compound & space group & case & experiment & functional & remark & result \\
\hline
PdAuAgIn & P4_2/mmc, no. 131 & - & - & DFT-r2SCAN & - & average DOS within approximately ±0.4 eV of the Fermi level 0.347 states/eV per atom \\
hexagonal GaTe & - & Zn_Te center, 1 in 16 & - & r²SCAN+D3(BJ) & - & theoretical HOMO-LUMO energy gap ΔE_HL 0.000 eV \\
TaIr & I41/amd & - & TaIr (Pmma): volume = 15.47 Å³/atom (diffraction) & PET-OMat-S (machine-learned potential) & - & cell volume per atom 16 A^3/atom \\
L12 PtNi3 & Pm-3m, no. 221 & vanadium incorporated on the nickel sublattice, 1 in 24 & - & OFR2 & doubtful & average DOS within approximately ±0.4 eV of the Fermi level 1.370 states/eV per atom; spin polarisation near the Fermi level -49.70 %; net spin magnetization integrated over the cell 16.2 Bohr magnetons; largest atomic spin magnetic moment 0.731 Bohr magnetons \\
CdHg2SeO6 & P-1, no. 2 & Cl_O center (site 1 of 6), 1 in 24 & - & mBEEF & doubtful: it includes the strain energy of another functional's geometry & substitutional energy 1.8 eV \\
Sc3NiC4 & Immm & (100) surface, 8.5 Å film & bulk Sc3NiC4 (Immm): band gap = 0 eV (a metal, no gap) & r²SCAN+rVV10 & - & theoretical energy band gap 0.0 eV \\
Ca2Rh2Sb & C2/c, no. 15 & - & - & DFT-PBEsol & - & formation energy from the elements -0.7 eV atom⁻¹ \\
karrooite (MgTi2O5) & - & Ca_Ti center, 1 in 12 & - & DD-r²SCANH & - & theoretical HOMO-LUMO energy gap ΔE_HL 0.559 eV; net spin magnetization integrated over the cell 0.000 Bohr magnetons; largest atomic spin magnetic moment 0.554 Bohr magnetons \\
MoIr6Ga & P4/mmm, no. 123 & - & - & DFT-r2SCAN & - & cell volume per atom 14 A^3/atom \\
RuIr & P-3m1 & - & - & DFT-r2SCAN & - & average DOS within approximately ±0.2 eV of the Fermi level 0.846 states/eV per atom; average v_F 5.378 10⁵ m/s \\
Fe3Al2 & Fdd2, no. 43 & - & - & DFT (LDA) & - & total magnetic moment per atom 1.3 Bohr magnetons per atom \\
BaIr2B2 & I4/mmm, no. 139 & O_B center, 1 in 10 & - & DFT-PBEsol & - & average DOS within approximately ±0.4 eV of the Fermi level 0.322 states/eV per atom \\
FePd3Ni2 & P2/m, no. 10 & - & - & DFT-r2SCAN & - & a 3.824 angstrom; lattice parameter b 3.628 angstrom; unit cell dimension c 5.998 angstrom; density 10.37 g/cm^3; mean nearest-neighbour distance 2.616 angstrom; average distance from Fe to its 12 nearest neighbors 2.646 angstrom \\
B2 NiAl & Pm-3m & - & - & rev-vdW-DF2 & - & average DOS within approximately ±0.4 eV of the Fermi level 0.433 states/eV per atom \\
Sc4Mo4B3C3 & P-1 & - & - & DFT-r2SCAN & - & formation energy from the elements -0.4 eV atom⁻¹ \\
NiAu4 & I4/m, no. 87 & - & - & DFT-r2SCAN & - & cell volume per atom 16 A^3/atom \\
Na4AlGaF10 & C2/m, no. 12 & - & - & PBEsol+D3(BJ) & doubtful: it includes the strain energy of another functional's geometry & formation energy from the elements -3.0 eV atom⁻¹ \\
Be2SnSiP4 & I-4 & Ga substituting for Si, 1 in 5 & - & DFT (LDA) & - & theoretical largest E_g near the Fermi energy 0.857 eV; theoretical HOMO-LUMO energy gap ΔE_HL 0.000 eV \\
(11-20)-oriented Hg3ZnSe2Te2 surface & R3m, no. 160 & 6.6 Å film & - & DFT-PBEsol & - & IP 5.2 eV \\
LaMn2Al2C & P4/mmm & neutral Al interstitial, 24-atom cell, from the pure elements & - & DFT-HSE06 & doubtful: it includes the strain energy of another functional's geometry & defect formation enthalpy ΔH_f 4.7 eV \\
Pt8Ag & P-31m, no. 162 & - & - & SevenNet-l3i5 (machine-learned potential) & - & cell volume per atom 16 A^3/atom \\
(11-20)-oriented TaNb3C2N2 surface & P-6m2, no. 187 & 7.5 Å film & - & DFT-PBEsol & - & average DOS within approximately ±0.2 eV of the Fermi level 0.702 states/eV per atom \\
alpha-SnF2 & C2/c, no. 15 & Vac_Sn⁰ center (3-fold site), 48-atom cell & - & DFT-r2SCAN & - & theoretical largest E_g near the Fermi energy 3.111 eV; theoretical HOMO-LUMO energy gap ΔE_HL 3.111 eV \\
YPt3P & Pm, no. 6 & Vac_Pt⁰ center (9-fold site), 30-atom cell & - & rev-vdW-DF2 & - & average DOS within approximately ±0.4 eV of the Fermi level 0.488 states/eV per atom \\
(11-20)-oriented MgCdSTe surface & R3m, no. 160 & 6.5 Å film & - & AM05 & - & electron affinity χ 3.3 eV \\
LaRhGa & P63/mmc & neutral Rh vacancy, 24-atom cell & - & DFT-r2SCAN & - & average DOS within approximately ±0.4 eV of the Fermi level 0.774 states/eV per atom \\
HfZr5GaBi2 & Amm2, no. 38 & - & - & DFT-r2SCAN & - & density 9.130 g/cm^3; mean nearest-neighbour distance 2.876 angstrom; a 3.990 angstrom; lattice parameter b 13.32 angstrom; unit cell dimension c 7.681 angstrom; average distance from Hf to its 11 nearest neighbors 3.126 angstrom \\
(100)-oriented gamma-TeO2 surface & - & 6.4 Å film & bulk TeO2 (alpha-TeO2 (paratellurite), P41212): smallest direct gap = 3.79 eV (powder, diffuse reflectance spectroscopy) & DFT-PBEsol & - & theoretical smallest direct gap 2.539 eV \\
C40 TaSi2 & P6422 & - & - & DFT-HSE06 & - & average DOS within approximately ±0.2 eV of the Fermi level 0.262 states/eV per atom \\
K2PtTe2 & C2/m, no. 12 & Vac_Pt⁰ center, 35-atom cell & - & DFT-HSE06 & - & theoretical largest E_g near the Fermi energy 1.031 eV; theoretical HOMO-LUMO energy gap ΔE_HL 0.362 eV \\
CaAg2Cu9 & C2/m, no. 12 & - & - & AM05 & - & average DOS within approximately ±0.4 eV of the Fermi level 0.321 states/eV per atom \\
(110)-oriented ZrAg5 surface & C2/m, no. 12 & 11.0 Å film & - & r²SCAN+SOC & - & average DOS within approximately ±0.2 eV of the Fermi level 0.484 states/eV per atom \\